Compound  Space group  Case  Method  Remark  Atomic volume [Å3/atom]  experiment
Pd2In3  P-3m1  +1% uniaxial strain along [11-20]  r²SCAN  -  20.0  -
SrAg2Cu  R3m, rhombohedral  -  MACE-MPA-0 (machine-learned potential)  -  24.1  -
VPd  Pmma, orthorhombic  +1.5% strain applied along the [100] axis  MACE-MPA-0 (machine-learned potential)  -  14.4  -
RbCs5P2  P3m1  -  PET-OMat-S (machine-learned potential)  -  47.5  -
NbWCN  Pmn2_1, orthorhombic  -  GGA-PBEsol  -  10.5  -
YRu2In2C  P4/mmm, tetragonal  -  GGA-PBEsol  -  17.2  -
Cd3Zn2S5  R3m  -  GGA-PBEsol  -  22.4  -
K2ScF5  P4/mmm, tetragonal  -  optB88-vdW  -  18.6  -
Mg2ScPd3  P4/mmm  -1.5% uniaxial strain along [110]  PET-OMAD-S (machine-learned potential)  -  16.2  -
Ba3As2O8  R-3m  -  r²SCAN  -  15.8  volume 15.63 Å³/atom (diffraction)
ScHfMo4  F-43m, cubic  -  PET-OMat-S (machine-learned potential)  -  18.1  -
In4SbBi3  P-43m  -  r2SCAN+D3(BJ)+SOC  -  37.3  -
BaSr4N2O2  C2/m  -  r2SCAN+D3(BJ)  -  21.4  -
GaAl5PAs5  P3m1, trigonal  ε_biax = +2.4% in the (0001) plane  SCAN  -  23.3  -
ordered RbVBr0.5Cl2.5  Amm2, orthorhombic  -  GGA-PBEsol  not the ground state; doubtful: the cells may be in different spin or electronic states, so their differences needn't come from the stated change  24.9  -
ordered Ba0.5Sr0.5WO4  I-4m2, tetragonal  -  r²SCAN  -  18.1  -